r²SCAN gives HgMgSe2 (space group P3m1) (P3m1 order with 25% unlike pairs) a mass per unit volume of 5.691 g/cm3, an average nearest-neighbor distance ⟨d_NN⟩ of 2.612 angstrom, an a-axis lattice constant of 4.299 angstrom and a unit-cell parameter c of 27.92 angstrom.

LDA predicts that As1 Ga3 P2 (space group P3m1, no. 156) has a mass per unit volume of 4.704 g/cm3, an average nearest-neighbor distance ⟨d_NN⟩ of 2.347 angstrom, an a-axis lattice constant of 3.862 angstrom, a unit-cell parameter c of 9.458 angstrom and an average distance from the Ga site to its 4 nearest neighbors of 2.365 angstrom.

PBEsol predicts that Ga2 Mn1 O6 Pb1 (space group P-6m2, no. 187) has a mass per unit volume of 6.814 g/cm3, an average nearest-neighbor distance ⟨d_NN⟩ of 2.024 angstrom, an a-axis lattice constant of 3.427 angstrom, a unit-cell parameter c of 11.92 angstrom and an average distance from the Pb site to its 5 nearest neighbors of 2.128 angstrom.

PBEsol gives N1 O3 Sc3 (space group R-3m, no. 166) a mass per unit volume of 3.803 g/cm3, an average nearest-neighbor distance ⟨d_NN⟩ of 2.059 angstrom, an a-axis lattice constant of 6.250 angstrom, a unit-cell parameter c of 15.25 angstrom and a mean first-shell distance at the Sc site of 2.111 angstrom.

rev-vdW-DF2 predicts that Pb3GeTe4 (space group Cm) (at 3 GPa) has a mass per unit volume of 8.054 g/cm3, an average nearest-neighbor distance ⟨d_NN⟩ of 3.013 angstrom and a mean first-shell distance at the Te site of 3.094 angstrom.

PBE+D3(BJ) predicts that Re2SSeTe2 (space group P3m1) has a mass per unit volume of 9.992 g/cm3, an average nearest-neighbor distance ⟨d_NN⟩ of 2.542 angstrom, an a-axis lattice constant of 3.271 angstrom, a unit-cell parameter c of 13.25 angstrom and an average distance from the Re site to its 6 nearest neighbors of 2.599 angstrom.

PBE predicts that In1 Li1 O2 (space group P-6m2, no. 187) (at a pressure of 4 GPa) has a mass per unit volume of 5.181 g/cm3, an average nearest-neighbor distance ⟨d_NN⟩ of 2.099 angstrom and an average distance from the Li site to its 4 nearest neighbors of 2.112 angstrom.

r²SCAN gives AlB2-type ScB₂ a mass per unit volume of 3.649 g/cm3, an average nearest-neighbor distance ⟨d_NN⟩ of 2.056 angstrom, an a-axis lattice constant of 3.146 angstrom, a unit-cell parameter c of 3.534 angstrom and an average distance from the Sc site to its 12 nearest neighbors of 2.534 angstrom. In the lab, ScB2 (P6/mmm) shows a density of 3.67 g/cm³ (AlB2 type, 298 K) and a = 3.15, c = 3.504 Å (single crystal, 213 K, single-crystal X-ray diffraction).

PBE gives Co4 La1 P4 Y1 (space group C2/m, no. 12) (ferromagnetic (110) planes stacked antiferromagnetically) a mass per unit volume of 6.739 g/cm3 and an average nearest-neighbor distance ⟨d_NN⟩ of 2.385 angstrom.

PBE predicts that HfTi3O8 (space group Immm) has a mass per unit volume of 5.568 g/cm3, an average nearest-neighbor distance ⟨d_NN⟩ of 1.971 angstrom, an a-axis lattice constant of 6.629 angstrom, a length of lattice vector b of 6.669 angstrom and a unit-cell parameter c of 12.14 angstrom.

PBEsol predicts that Hg2 Se1 Te1 (space group R-3m, no. 166) has a mass per unit volume of 10.09 g/cm3, an average nearest-neighbor distance ⟨d_NN⟩ of 2.898 angstrom, an a-axis lattice constant of 4.128 angstrom, a unit-cell parameter c of 20.34 angstrom and an average distance from the Hg site to its 6 nearest neighbors of 2.926 angstrom.

PBEsol gives C3 Cr4 N1 (space group Pm-3m, no. 221) (remark: not the ground state) a mass per unit volume of 6.462 g/cm3, an average nearest-neighbor distance ⟨d_NN⟩ of 2.024 angstrom, an a-axis lattice constant of 4.047 angstrom and an average distance from the Cr site to its 6 nearest neighbors of 2.024 angstrom.

r²SCAN predicts that Ag1 Na1 O1 (space group I4/mmm, no. 139) has a mass per unit volume of 4.790 g/cm3, an average nearest-neighbor distance ⟨d_NN⟩ of 2.148 angstrom, an a-axis lattice constant of 9.415 angstrom, a unit-cell parameter c of 4.594 angstrom and an average distance from the Na site to its 4 nearest neighbors of 2.325 angstrom. When Ag1 Na1 O1 (I4/mmm) is measured, a = 9.52, c = 4.617 Å.

r²SCAN gives Ca3 P4 Sr1 Zn2 (space group Amm2, no. 38) a mass per unit volume of 2.849 g/cm3, an average nearest-neighbor distance ⟨d_NN⟩ of 2.478 angstrom, an a-axis lattice constant of 5.985 angstrom, a length of lattice vector b of 5.987 angstrom, a unit-cell parameter c of 15.05 angstrom and a mean first-shell distance at the P site of 2.185 angstrom.

PBEsol predicts that Cu1 Ni1 Te2 (space group R-3m, no. 166) has a mass per unit volume of 8.355 g/cm3, an average nearest-neighbor distance ⟨d_NN⟩ of 2.628 angstrom, an a-axis lattice constant of 3.744 angstrom, a unit-cell parameter c of 18.54 angstrom and an average distance from the Cu site to its 6 nearest neighbors of 2.719 angstrom.

rev-vdW-DF2 predicts that Cr4 I4 O1 S3 (space group Pmm2, no. 25) has a mass per unit volume of 4.746 g/cm3, an average nearest-neighbor distance ⟨d_NN⟩ of 2.417 angstrom, an a-axis lattice constant of 3.608 angstrom, a length of lattice vector b of 4.555 angstrom, a unit-cell parameter c of 17.62 angstrom and an average distance from the I site to its 2 nearest neighbors of 2.697 angstrom.

PBEsol predicts that rock-salt InAs (space group Fm-3m) (-1.6% uniaxial strain along [110]) has a mass per unit volume of 7.009 g/cm3, an average nearest-neighbor distance ⟨d_NN⟩ of 2.819 angstrom, a shortest In–X distance (X in the first shell) of 2.819 angstrom, a d_max from In to its first coordination shell of 2.829 angstrom and an average lateral strain of 0.536 %. As measured, unstrained InAs (cubic, F-43m) has a density of 5.667 g/cm³ (300 K).

PBEsol gives Au1 Li1 (space group P6₃/mmc, no. 194) a mass per unit volume of 9.428 g/cm3 and an a-axis lattice constant of 3.936 angstrom.

PBEsol predicts that Na3 Sb1 Te4 (space group Pm-3m, no. 221) has a mass per unit volume of 4.922 g/cm3, an average nearest-neighbor distance ⟨d_NN⟩ of 3.092 angstrom, an a-axis lattice constant of 6.184 angstrom and an average distance from the Na site to its 6 nearest neighbors of 3.092 angstrom.

PBEsol predicts that cubic CaTiO₃ (space group Pm-3m, no. 221) has a mass per unit volume of 3.973 g/cm3, an average nearest-neighbor distance ⟨d_NN⟩ of 2.081 angstrom, an a-axis lattice constant of 3.844 angstrom and an average distance from the Ca site to its 12 nearest neighbors of 2.718 angstrom. As measured, it has a = 3.897 Å (cubic perovskite, high-temperature phase, above about 1400 C). As measured, CaTiO3 (Pnma) has a density of 4.1 g/cm³ (293 K).

PBEsol predicts that SrCaHf2O6 (space group P4/mmm) has a mass per unit volume of 7.103 g/cm3, an average nearest-neighbor distance ⟨d_NN⟩ of 2.208 angstrom, an a-axis lattice constant of 5.769 angstrom, a unit-cell parameter c of 4.079 angstrom and an average distance from the Hf site to its 6 nearest neighbors of 2.040 angstrom.

PBEsol gives Ba1 Hf1 O6 Sr1 Zr1 (space group P4₂/m, no. 84) a mass per unit volume of 6.974 g/cm3, an average nearest-neighbor distance ⟨d_NN⟩ of 2.201 angstrom, an a-axis lattice constant of 5.811 angstrom, a unit-cell parameter c of 8.331 angstrom and an average distance from the Hf site to its 6 nearest neighbors of 2.078 angstrom.

PBE predicts that Ga1 N2 Sc1 (space group P4/mmm, no. 123) has a mass per unit volume of 5.497 g/cm3, an average nearest-neighbor distance ⟨d_NN⟩ of 2.203 angstrom, an a-axis lattice constant of 3.116 angstrom, a unit-cell parameter c of 4.440 angstrom and an average distance from the Sc site to its 6 nearest neighbors of 2.209 angstrom.

r²SCAN gives C1 O4 Sn1 (space group R-3m, no. 166) a mass per unit volume of 2.999 g/cm3, an average nearest-neighbor distance ⟨d_NN⟩ of 1.504 angstrom, an a-axis lattice constant of 5.350 angstrom, a unit-cell parameter c of 26.09 angstrom and an average distance from the C site to its 4 nearest neighbors of 1.373 angstrom.

PBEsol predicts that NbCoNi2Al2 (space group Amm2) has a mass per unit volume of 7.130 g/cm3, an average nearest-neighbor distance ⟨d_NN⟩ of 2.488 angstrom, an a-axis lattice constant of 2.718 angstrom, a length of lattice vector b of 4.320 angstrom, a unit-cell parameter c of 12.82 angstrom and an average distance from the Nb site to its 14 nearest neighbors of 2.728 angstrom.

rev-vdW-DF2 predicts that MnNbSe4 (space group P-6m2) has a mass per unit volume of 6.312 g/cm3, an average nearest-neighbor distance ⟨d_NN⟩ of 2.534 angstrom, an a-axis lattice constant of 3.424 angstrom, a unit-cell parameter c of 12.01 angstrom and an average distance from the Mn site to its 6 nearest neighbors of 2.469 angstrom.

PBE gives As1 B2 Ga1 Sb2 (space group P3m1, no. 156) a mass per unit volume of 5.616 g/cm3, an average nearest-neighbor distance ⟨d_NN⟩ of 2.266 angstrom, an a-axis lattice constant of 3.806 angstrom, a unit-cell parameter c of 9.658 angstrom and an average distance from the B site to its 4 nearest neighbors of 2.272 angstrom.

r²SCAN gives Lu1 Mn2 Si2 (space group I4/mmm, no. 139) a mass per unit volume of 7.431 g/cm3, an average nearest-neighbor distance ⟨d_NN⟩ of 2.489 angstrom, an a-axis lattice constant of 3.828 angstrom, a unit-cell parameter c of 10.40 angstrom and an average distance from the Mn site to its 4 nearest neighbors of 2.371 angstrom.

PBEsol predicts that rock salt SnSe has a mass per unit volume of 6.249 g/cm3, an average nearest-neighbor distance ⟨d_NN⟩ of 2.972 angstrom, an a-axis lattice constant of 5.945 angstrom and an average distance from the Se site to its 6 nearest neighbors of 2.972 angstrom. In the lab, it shows a = 6.02 Å (halite, 298 K). In the lab, SnSe (orthorhombic distorted rock salt, Pnma) shows a density of 6.18 g/cm³ (300 K).

PBE gives Li2 Ni1 Pt1 Zn4 (space group R-3m, no. 166) a mass per unit volume of 8.145 g/cm3, an average nearest-neighbor distance ⟨d_NN⟩ of 2.546 angstrom, an a-axis lattice constant of 4.239 angstrom, a unit-cell parameter c of 20.80 angstrom and an average distance from the Zn site to its 8 nearest neighbors of 2.599 angstrom.

PBE+D3(BJ) gives Re1 S2 Se2 W1 (space group P-6m2, no. 187) a mass per unit volume of 8.738 g/cm3, an average nearest-neighbor distance ⟨d_NN⟩ of 2.463 angstrom, an a-axis lattice constant of 3.265 angstrom, a unit-cell parameter c of 12.19 angstrom and an average distance from the W site to its 6 nearest neighbors of 2.534 angstrom.

PBE predicts that HfNb (space group Cmmm) has a mass per unit volume of 11.30 g/cm3, an average nearest-neighbor distance ⟨d_NN⟩ of 2.948 angstrom, an a-axis lattice constant of 3.407 angstrom, a length of lattice vector b of 4.865 angstrom, a unit-cell parameter c of 4.813 angstrom and a d_min(Nb–any atom) of 2.948 angstrom.